DFT results

PtS2 in R-3m, at 2 GPa / vdW-DF2 / atomic volume 22 Å3/atom; vs expt.: PtS2 (P-3m1) at ambient pressure: volume = 18.26 Å³/atom (diffraction)
C6H18AlCl3N2 in Pnma / PET-OMAD-S+D3(BJ) (machine-learned potential) / atomic volume 9 Å3/atom; vs expt.: volume = 10.38 Å³/atom (203 K, diffraction)
Mo1 Pd9 Ta2 in P4/mmm / DFT-PBEsol / atomic volume 15 Å3/atom
Cl6 K1 Li1 Pb2 in R3 / SevenNet-l3i5 (machine-learned potential) / atomic volume 31 Å3/atom
Al5 Au4 in P1̄ / DFT-PBEsol / atomic volume 16 Å3/atom
In4 Lu1 Pt2 Y1 in Amm2 / DFT (r2SCAN) / atomic volume 22 Å3/atom
Co3 Ni1 Pt1 in R3m, -0.75% [010] uniaxial strain / HSEsol / atomic volume 12 Å3/atom
Ag1 Mo1 in Pmma / TM / atomic volume 16 Å3/atom